Simulation summary

GeSi₅ (P3m1) / Tersoff (force field) / lowest optical phonon at the zone centre (negative if imaginary): 116.6 cm⁻¹
GeFCl (P4/nmm) / GLLB-SC / calculated smallest direct gap: 4.751 eV
Ga3AlP4 (P3m1), on the lattice of Ga3AlAs4 / DFT-PBEsol / lowest optical phonon at the zone centre (negative if imaginary): 67.76 cm⁻¹
rock-salt NbC (Fm3̄m), lattice parameters set to NbN values / DFT-PBEsol / mean distance to the nearest neighbour: 2.189 Å / mean distance from the C site to its 6 nearest neighbours: 2.189 Å
Heusler LiAg₂Sn / optB88-vdW / formation energy: -0.23 eV per atom
TaTi3Si2Ge2 (Pmmm), -4.5% biaxial strain in the (100) plane / TPSS (remark: doubtful: the average over energy may be far from the value at the Fermi level itself, and can even change the other way) / density of states within about 0.2 eV of the Fermi level: 0.597 states/eV per atom
monoclinic HfO₂, +4.5% (001) biaxial strain / DFT-PBEsol / lattice constant a: 5.306 Å / lattice constant b: 5.389 Å / lattice constant c: 5.097 Å / density: 9.788 g/cm³ / mean distance to the nearest neighbour: 2.123 Å / shortest distance from Hf to its first shell of neighbours: 2.095 Å; vs experiment: HfO2 (P21/c): a = 5.117, b = 5.175, c = 5.291 Å (on the paper's own axes); unstrained HfO2 (monoclinic, baddeleyite type, P21/c): density = 10.108 g/cm³ (298 K, X-ray density)
ordered PbZr₀.₅Ti₀.₅O₃ (P4mm), (100) in-plane biaxial strain of -3.6%, no out-of-plane cell relaxation / DFT-PBEsol / energy relative to the unstrained cell: 38.36 meV/atom / mean in-plane stress, positive in tension: -14.23 GPa
B₃Ta₃N₈ (Pm) / DFT-PBE (remark: doubtful) / formation energy: -0.50 eV per atom
Y₂CNIBr, isolated sheet, lattice parameters set to La₂CNIBr values / DFT-PBEsol / density of states within about 0.2 eV of the Fermi level: 0.209 states/eV per atom
Li₃Ni₃TeO₈ (R3̄m), -2.4% (0001) biaxial strain / DFT-PBEsol (remark: doubtful) / energy relative to the unstrained cell: 12.19 meV/atom
NbP (I4₁md), -3% (001) biaxial strain / PET-MAD-S 1.6 (machine-learned potential) (remark: without LO-TO splitting) / highest zone-center phonon: 393 cm⁻¹; vs experiment: unstrained NbP (I41md): highest zone-centre phonon = 391 cm⁻¹ (single crystal, Raman at room temperature)
CdI₂, isolated sheet / DFT-PBE / ionization energy: 6.42 eV
delafossite CuRhO₂ / DFT-PBE / volume: 12.1 Å³ per atom; vs experiment: volume = 11.71 Å³/atom (diffraction)
Au₂CdMnCl₆ (R3) / DFT-PBEsol / largest spin moment on one atom: 4.394 μB
W4S3Se5 (P3m1) / GFN1-xTB (tight binding) / hole mass (harmonic mean over directions): 0.772 m_e